Computed values

[CHGNet 0.3.0 (machine-learned potential)] Al5 Hf1 Ni2 in I4/mmm, no. 139, -1.5% biaxial strain in the (001) plane: cell volume per atom = 14 A^3/atom
[PBEsol] neptunium mononitride (NpN) in P63/mmc, no. 194: ρ_calc = 14.88 g/cm³, ⟨dNN⟩ = 2.411 Å, a = 3.430 Å, lattice parameter c = 5.502 Å, minimum nearest-neighbour distance for Np = 2.411 Å [lab value: NpN (NaCl type, Fm-3m): density = 14.1 g/cm³]
[PET-MAD-S 1.6 (machine-learned potential)] Mg2PbZnTe4 in Pm, +1% uniaxial strain along [100]: cell volume per atom = 35 A^3/atom
[HSE06] Br1 Cl1 Ge1 in C2/m, no. 12, at 6 GPa: calculated smallest valence-to-conduction band gap at the same k-point = 2.785 eV
[r2SCAN] Ir1 Si1 Ti1 in Pnma, no. 62, +0.5% uniaxial strain along [001]: a = 6.256 Å, unit-cell edge length b = 3.847 Å, lattice parameter c = 7.244 Å, ρ_calc = 10.22 g/cm³, ⟨dNN⟩ = 2.489 Å, shortest Ti nearest-neighbour distance = 2.695 Å
[r2SCAN] Ag7Tl in Fm-3m: enthalpy of formation = 0.1 eV atom⁻¹
[HSE06] Li1 Na1 O6 Ta2 in R3, no. 146, R3 order with 50% unlike pairs: ρ_calc = 6.528 g/cm³, ⟨dNN⟩ = 1.922 Å, a = 5.353 Å, lattice parameter c = 30.00 Å
[PBEsol+SOC] Nb2 O8 V1 W1 in Cmmm, no. 65 (remark: not the ground state): DOS within ~0.4 eV of EF = 0.547 states/eV per atom, maximum local spin moment = 1.763 μ_B, maximum absolute site-resolved orbital moment m_orb = 0.036 μ_B
[PET-OMat-S (machine-learned potential)] MgZn6Se5Te2 in R3m: cell volume per atom = 26 A^3/atom
[SOGGA] W2MnPtNi2 in P4mm: DOS within ~0.4 eV of EF = 0.909 states/eV per atom, maximum local spin moment = 2.672 μ_B
[PET-OMat-S (machine-learned potential)] Al1 Co2 Fe2 in R-3m, no. 166: elastic modulus C44 = 75.64 GPa, isotropic Poisson ratio (VRH) = 0.280, speed of sound (longitudinal, polycrystalline) = 6.185 km/s, polycrystalline transverse sound velocity = 3.419 km/s, elastic Debye temperature θD = 500.4 K
[r2SCAN-L] Co4 Ge1 Mn2 Si1 in P4/mmm, no. 123: DOS within ~0.2 eV of EF = 0.300 states/eV per atom, spin polarization near the Fermi level = 99.67 %, maximum local spin moment = 3.154 μ_B
[HISS] Al1 Cu1 Ni1 in Imma, no. 74: calculated band gap = 0.0 eV
[r2SCAN] B1 K3 P2 in C2/c, no. 15: average electron effective mass = 0.68 m₀
[r2SCAN] Ag1 Fe1 O4 in I-4, no. 82, +0.8% biaxial strain in the (100) plane: cell volume per atom = 14 A^3/atom
[GAM] Al2 Fe1 Mn4 O1 in P-3m1, no. 164: DOS within ~0.2 eV of EF = 0.658 states/eV per atom, spin polarization near the Fermi level = -58.89 %, maximum local spin moment = 3.897 μ_B
[HSE06] strontium orthoplumbate (Sr2PbO4) in P21/c, no. 14: enthalpy of formation = -2.0 eV atom⁻¹ [lab value: Sr2PbO4 (Pbam): formation enthalpy = -1565 kJ/mol (powder, 298.15 K, isoperibol solution calorimetry in 6M HCl)]
[HSE06+D3] Fe1 O4 in I-42m, no. 121, on the lattice of RuO4: K0 = 4 GPa
[optPBE-vdW] Ge2 Ir1 La1 Mg1 in F222, no. 22, I-4m2 order: calculated band gap = 0.0 eV
[PBEsol+DMFT] Ge2 Ni2 Pt1 Ru1 in P4mm, no. 99: largest long-lived d-shell local moment in the paramagnetic state = 0.334 μ_B, largest instantaneous d-electron local moment = 1.518 μ_B, quasiparticle mass renormalisation = 1.366
[GLLB-SC] CSe2 in P42/mnm, at 1 GPa (remark: doubtful): orientationally averaged effective hole mass (harmonic average) = 0.810 m₀
[SevenNet-l3i5 (machine-learned potential)] Sn3AsO4F3 in R3: enthalpy of formation = -1.7 eV atom⁻¹
[r2SCAN0] C2 Li1 O2 in C2/m, no. 12: cell volume per atom = 11 A^3/atom
[EAM (force field)] Co2 Cu3 Pt3 in Pm, no. 6: GH = 50.46 GPa, aggregate Young's modulus Y (VRH) = 138.6 GPa, isotropic Poisson ratio (VRH) = 0.373, speed of sound (longitudinal, polycrystalline) = 4.073 km/s, polycrystalline transverse sound velocity = 1.832 km/s, elastic Debye temperature θD = 266.2 K
[AM05] Al3 Nb1 Pt2 in P4/mmm, no. 123: cell volume per atom = 15 A^3/atom
[r2SCAN+rVV10] C18H19I2FeN6O3S2 in Cc (remark: doubtful: the run may have ended in a false, metastable or unconverged electronic or spin state): total magnetic moment per atom = 0.1 μB/atom
[HSE06] Ag1 La1 Pt4 in F-43m, no. 216: frequency of the lowest Γ-point optical mode (negative values denote imaginary frequencies) = 68.76 cm-1
[r2SCAN] As2 Ca2 Cl2 O1 Ti2 in I4/mmm, no. 139, -1.5% biaxial strain in the (001) plane: DOS within ~0.2 eV of EF = 0.246 states/eV per atom, spin polarization near the Fermi level = 39.20 %, maximum local spin moment = 0.542 μ_B
[PBEsol] In3 S4 in Fd-3m, no. 227, +1% biaxial strain in the (001) plane: cell volume per atom = 24 A^3/atom [lab value: unstrained In3 S4 (Fd-3m): volume = 22.02 Å³/atom (diffraction)]
[SevenNet-0+D3(BJ) (machine-learned potential)] H2 O6 P2 Zr1 in P-3m1, no. 164: GH = 30.97 GPa, aggregate Young's modulus Y (VRH) = 75.35 GPa, elastic modulus C11 = 165.2 GPa, elastic modulus C12 = 57.87 GPa, elastic modulus C13 = 19.42 GPa, elastic modulus C33 = 28.02 GPa
[HSE06] Co3 V1 in P63/mmc, no. 194, +3% biaxial strain in the (0001) plane: calculated band gap = 0.0 eV
[MACE-MPA-0 (machine-learned potential)] Co2 Fe4 Mn1 Pd1 in P4/mmm, no. 123: cell volume per atom = 12 A^3/atom